trigonal BaZnO2 [P3121] by PBEsol -> volume per atom 16.5 Å3/atom [measured: volume = 17.00 Å³/atom (diffraction)]
monoclinic SO3 [P21/c] by DD-r2SCANH -> computed energy band gap 10.09 eV
tetragonal CsHBr2 [I4/mcm] by DD-RSH-CAM -> computed minimum direct band gap 7.442 eV
tetragonal IrNiSi [P4/nmm] by SevenNet-l3i5 (machine-learned potential) -> volume per atom 12.7 Å3/atom
tetragonal CoCuAl [I4mm] by PET-OMat-S (machine-learned potential) -> arithmetic mean of the Voigt and Reuss shear moduli 67.79 GPa, Hill Young's modulus EH 177.1 GPa, C11 201.8 GPa, C12 128.4 GPa, C13 133.1 GPa, C33 179.7 GPa
tetragonal Ba2Ga3Al4Ge [P-4m2], biaxial ε∥ = +1.5%, (001) plane by PBEsol -> volume per atom 22.5 Å3/atom
CISb [Pmmn] by HSE06+D3 -> D_calc 3.398 g/cm3, average nearest-neighbour interatomic distance 1.898 Å, lattice parameter along the a axis 4.705 Å, unit cell dimension b 6.851 Å, lattice parameter c 7.902 Å, average distance from the Sb site to its first coordination shell 1.856 Å
trigonal Nb2TiSiC4 [P3m1] by r2SCAN+SOC -> DOS within ~0.2 eV of EF 0.448 states/eV per atom
orthorhombic F [Fmmm] by r2SCAN+rVV10 -> computed energy band gap 3.64 eV
orthorhombic YTi2Ge4 [Immm], same cell size and shape as YSc2Ge4 by PBEsol+DMFT -> computed energy band gap 0.00 eV
monoclinic Sc3CoRh2Pt6 [C2/m] by LDA -> DOS within ~0.4 eV of EF 0.939 states/eV per atom, spin polarization around the Fermi energy -19.16 %, max. atomic spin moment ms 1.350 μB
infinite-layer LaNiO2, at 15 GPa by WC -> computed energy band gap 0.00 eV
Ti2Cr [I4/mmm] by MACE-MPA-0 (machine-learned potential) -> softest optical mode frequency at q = 0 (negative if unstable) 140.8 cm^-1
rhombohedral InGaAl3Sb5 [R3m], ordering with R3m symmetry, 29% of pairs unlike by r2SCAN -> lattice parameter along the a axis 4.419 Å, lattice parameter c 54.12 Å, D_calc 4.760 g/cm3, average nearest-neighbour interatomic distance 2.683 Å
hexagonal In4Pd2GaAl [P-6m2] by r2SCAN -> D_calc 7.773 g/cm3, average nearest-neighbour interatomic distance 2.805 Å, lattice parameter along the a axis 4.476 Å, lattice parameter c 9.465 Å, In-site bond length averaged over the 11 nearest neighbours 3.051 Å
monoclinic VZnCd2Ga3 [C2/m] by PBEsol -> lattice parameter along the a axis 9.199 Å, unit cell dimension b 5.508 Å, lattice parameter c 5.691 Å, D_calc 7.521 g/cm3, average nearest-neighbour interatomic distance 2.680 Å, angle β between the conventional lattice vectors a and c 122.6 deg